DFT results

Calculations on B31 NiSi with OFR2 yield a G (polycrystalline average) of 89.4 GPa, a Young's modulus of a randomly oriented polycrystal of 230 GPa, a ν_iso of 0.287, an elastic tensor component C11 of 290 GPa, an elastic tensor component C12 of 173 GPa and an elastic tensor component C13 of 103 GPa. Experiment gives NiSi (Pnma) a Young's modulus of 132 GPa (average for polycrystalline thin film).

With HSEsol, we obtain for monoclinic ZrO2 (P21/c) a G (polycrystalline average) of 99.3 GPa, a Young's modulus of a randomly oriented polycrystal of 255 GPa, a ν_iso of 0.286, an elastic tensor component C11 of 336 GPa, an elastic tensor component C12 of 187 GPa and an elastic tensor component C13 of 94.1 GPa. As measured, it has a shear modulus of 97 GPa (baddeleyite), a Young's modulus of 241 GPa (monoclinic) and a Poisson's ratio of 0.3 (monoclinic, ceramic).

Calculations on CaIrO3 (Cmcm) with LDA yield a G (polycrystalline average) of 76.8 GPa, a Young's modulus of a randomly oriented polycrystal of 203 GPa, a ν_iso of 0.324, an elastic tensor component C11 of 412 GPa, an elastic tensor component C12 of 114 GPa and an elastic tensor component C13 of 91.7 GPa.

Calculations on Bi2MnTe4 (R-3m) with PBE+D3 (remark: D3 may have made this false) yield a G (polycrystalline average) of 22.2 GPa, a Young's modulus of a randomly oriented polycrystal of 55.9 GPa, a ν_iso of 0.260, an elastic tensor component C11 of 72.5 GPa, an elastic tensor component C12 of 22.9 GPa and an elastic tensor component C13 of 27.9 GPa.

Calculations on zircon-type CrO₄Y with LDA yield a G (polycrystalline average) of 48.9 GPa, a Young's modulus of a randomly oriented polycrystal of 132 GPa, a ν_iso of 0.353, an elastic tensor component C11 of 258 GPa, an elastic tensor component C12 of 65.0 GPa and an elastic tensor component C13 of 97.9 GPa.

Calculations on B2 CoTi (Pm3̄m) with revPBE yield a G (polycrystalline average) of 68.3 GPa, a Young's modulus of a randomly oriented polycrystal of 179 GPa, a ν_iso of 0.310, an elastic tensor component C11 of 249 GPa, an elastic tensor component C12 of 112 GPa and an elastic tensor component C13 of 112 GPa. As measured, CoTi (Pm-3m) has a shear modulus of 54 GPa, a Young's modulus of 143 GPa, a C11 of 203 GPa (rectangular parallelepiped resonance) and a C12 of 129 GPa (rectangular parallelepiped resonance).

Calculations on Ca3Fe2Si3O12 (Ia-3d) with LAK yield a G (polycrystalline average) of 86.1 GPa, a Young's modulus of a randomly oriented polycrystal of 217 GPa, a ν_iso of 0.260, an elastic tensor component C11 of 278 GPa, an elastic tensor component C12 of 87.4 GPa and an elastic tensor component C13 of 87.4 GPa. Measurements on Ca3Fe2Si3O12 (Ia-3d) find a shear modulus of 90 GPa (andradite garnet), a C11 of 289 GPa (andradite, garnet, single crystal, 298 K, 96 mol% andradite) and a C12 of 92 GPa (andradite, garnet, single crystal, 298 K, 96 mol% andradite).

Calculations on rock-salt LaTe (Fm-3m) with GGA-PBE yield a G (polycrystalline average) of 21.4 GPa, a Young's modulus of a randomly oriented polycrystal of 56.9 GPa, a ν_iso of 0.328, an elastic tensor component C11 of 139 GPa, an elastic tensor component C12 of 13.3 GPa and an elastic tensor component C13 of 13.3 GPa.

Calculations on orthorhombic perovskite GaLaO₃ with BEEF-vdW yield a G (polycrystalline average) of 74.3 GPa, a Young's modulus of a randomly oriented polycrystal of 191 GPa, a ν_iso of 0.285, an elastic tensor component C11 of 216 GPa, an elastic tensor component C12 of 97.2 GPa and an elastic tensor component C13 of 92.6 GPa.

Calculations on kagome-staircase Ni₃O₈V₂ with HSE06+D3 (remark: D3 may have made this false) yield a G (polycrystalline average) of 73.3 GPa, a Young's modulus of a randomly oriented polycrystal of 190 GPa, a ν_iso of 0.295, an elastic tensor component C11 of 243 GPa, an elastic tensor component C12 of 106 GPa and an elastic tensor component C13 of 102 GPa.

With SCAN, we obtain for AlB2-type TiB2 (P6/mmm) a G (polycrystalline average) of 269 GPa, a Young's modulus of a randomly oriented polycrystal of 603 GPa, a ν_iso of 0.119, an elastic tensor component C11 of 685 GPa, an elastic tensor component C12 of 66.9 GPa and an elastic tensor component C13 of 107 GPa. In experiments on it, the shear modulus is 263 GPa, the Young's modulus is 565 GPa (polycrystal, 293 K, evaluated trend of published measurements), the Poisson's ratio is 0.11 (AlB2 type), the C11 is 654.4 GPa (single crystal, 300 K), the C12 is 49 GPa (by resonant ultrasound spectroscopy, on a single crystal) and the C13 is 101 GPa (hexagonal).

With MS2, we obtain for orthorhombic K₂O₄S a G (polycrystalline average) of 16.4 GPa, a Young's modulus of a randomly oriented polycrystal of 42.1 GPa, a ν_iso of 0.283, an elastic tensor component C11 of 58.3 GPa, an elastic tensor component C12 of 21.5 GPa and an elastic tensor component C13 of 20.2 GPa. Measurements on it find a shear modulus of 17.4 GPa, a Young's modulus of 44.1 GPa and a Poisson's ratio of 0.27.

Calculations on Ca₂CuO₃ (Immm) with r2SCAN+U yield a G (polycrystalline average) of 70.9 GPa, a Young's modulus of a randomly oriented polycrystal of 179 GPa, a ν_iso of 0.261, an elastic tensor component C11 of 193 GPa, an elastic tensor component C12 of 38.0 GPa and an elastic tensor component C13 of 47.7 GPa.

Calculations on gahnite (Al₂O₄Zn) with optB88-vdW yield a G (polycrystalline average) of 104 GPa, a Young's modulus of a randomly oriented polycrystal of 265 GPa, a ν_iso of 0.275, an elastic tensor component C11 of 285 GPa, an elastic tensor component C12 of 152 GPa and an elastic tensor component C13 of 152 GPa. As measured, it has a shear modulus of 95.1 GPa (gahnite, Voigt-Reuss-Hill average, Brillouin scattering), a Young's modulus of 242 GPa (spinel, ceramic, fully dense), a C11 of 295 GPa (spinel, single crystal, 298 K, Brillouin scattering) and a C12 of 163 GPa (spinel, single crystal, 298 K, Brillouin scattering).

Calculations on B1 BrNa with HSE yield a G (polycrystalline average) of 12.1 GPa, a Young's modulus of a randomly oriented polycrystal of 30.3 GPa, a ν_iso of 0.252, an elastic tensor component C11 of 40.9 GPa, an elastic tensor component C12 of 10.1 GPa and an elastic tensor component C13 of 10.1 GPa. Measurements on BrNa (Fm-3m) find a shear modulus of 11.41 GPa (rock salt, 300 K, Hill average of single-crystal constants, ultrasonic pulse), a Young's modulus of 28 GPa (cubic, 293 K, polycrystalline average calculated from single-crystal elastic data), a Poisson's ratio of 0.26, a C11 of 40.1 GPa (295 K) and a C12 of 10.01 GPa (cubic, single crystal, 300 K).

With HSE, we obtain for P₁₂PrRu₄ (Im3̄) a G (polycrystalline average) of 115 GPa, a Young's modulus of a randomly oriented polycrystal of 286 GPa, a ν_iso of 0.244, an elastic tensor component C11 of 334 GPa, an elastic tensor component C12 of 112 GPa and an elastic tensor component C13 of 112 GPa.

With LDA, we obtain for antifluorite Na₂S a G (polycrystalline average) of 20.1 GPa, a Young's modulus of a randomly oriented polycrystal of 50.4 GPa, a ν_iso of 0.250, an elastic tensor component C11 of 61.0 GPa, an elastic tensor component C12 of 19.8 GPa and an elastic tensor component C13 of 19.8 GPa. In experiments on it, the C11 is 81.4 GPa (antifluorite) and the C12 is 33.4 GPa (antifluorite).

With r²SCAN, we obtain for bismuthinite (Bi2S3) (Pnma) a G (polycrystalline average) of 12.9 GPa, a Young's modulus of a randomly oriented polycrystal of 33.4 GPa, a ν_iso of 0.301, an elastic tensor component C11 of 28.9 GPa, an elastic tensor component C12 of 16.2 GPa and an elastic tensor component C13 of 13.8 GPa. Experimentally, it has a Young's modulus of 41.5 GPa.

Calculations on γ'-MoC (P63/mmc) with r²SCAN yield a G (polycrystalline average) of 139 GPa, a Young's modulus of a randomly oriented polycrystal of 369 GPa, a ν_iso of 0.324, an elastic tensor component C11 of 538 GPa, an elastic tensor component C12 of 167 GPa and an elastic tensor component C13 of 316 GPa. In the lab, MoC (hexagonal) shows a Poisson's ratio of 0.204.

Calculations on AlB2-type B₂Zr with optB86b-vdW yield a G (polycrystalline average) of 232 GPa, a Young's modulus of a randomly oriented polycrystal of 527 GPa, a ν_iso of 0.138, an elastic tensor component C11 of 563 GPa, an elastic tensor component C12 of 58.6 GPa and an elastic tensor component C13 of 127 GPa. When B2Zr (P6/mmm) is measured, the shear modulus is 220 GPa (ceramic, >95% dense), the Young's modulus is 503 GPa (297 K), the Poisson's ratio is 0.144 (298 K), the C11 is 567.8 GPa (single crystal, 300 K), the C12 is 56.9 GPa (single crystal, 300 K) and the C13 is 121 GPa (hexagonal).

Calculations on α-Zr (P63/mmc) with B3LYP yield a G (polycrystalline average) of 49.3 GPa, a Young's modulus of a randomly oriented polycrystal of 126 GPa, a ν_iso of 0.281, an elastic tensor component C11 of 162 GPa, an elastic tensor component C12 of 60.5 GPa and an elastic tensor component C13 of 63.0 GPa. Experiment gives it a shear modulus of 35.8 GPa (polycrystal), a Young's modulus of 96.5 GPa (297 K, crystal bar), a Poisson's ratio of 0.34 (polycrystal, crystal bar), a C11 of 143.4 GPa (hcp, single crystal, 298 K), a C12 of 72.8 GPa (single crystal, ultrasonic) and a C13 of 65 GPa.

Calculations on BBe₄ (P4/nmm) with r2SCAN+rVV10 yield a G (polycrystalline average) of 161 GPa, a Young's modulus of a randomly oriented polycrystal of 349 GPa, a ν_iso of 0.0868, an elastic tensor component C11 of 386 GPa, an elastic tensor component C12 of -16.8 GPa and an elastic tensor component C13 of 50.6 GPa. As measured, BBe4 (P4/nmm) has a shear modulus of 135 GPa (ceramic, contains BeO and BeB2 impurities and some porosity) and a Poisson's ratio of 0.094 (ceramic, 1.5% voids).

Calculations on CGeV₂ (P6₃/mmc) with MS2 yield a G (polycrystalline average) of 112 GPa, a Young's modulus of a randomly oriented polycrystal of 283 GPa, a ν_iso of 0.267, an elastic tensor component C11 of 311 GPa, an elastic tensor component C12 of 132 GPa and an elastic tensor component C13 of 158 GPa.

Calculations on A15 Cr₃Si with PBE0 yield a G (polycrystalline average) of 73.3 GPa, a Young's modulus of a randomly oriented polycrystal of 176 GPa and a ν_iso of 0.201. In the lab, it shows a shear modulus of 137 GPa, a Young's modulus of 350 GPa and a Poisson's ratio of 0.286.